[revPBE+D3(BJ)] InGaSSe [P3m1], Br substituting for S (next to 3 In), 1 in 8 (remark: doubtful: it includes the strain energy of another functional's geometry): energy of substitution = 0.93 eV
[PET-OMat-S+D3(BJ) (machine-learned potential)] Bi2S3 [#12]: mean atomic volume = 25.5 A^3/atom [measured: Bi2S3 (Pnma): volume = 25.35 Å³/atom (diffraction)]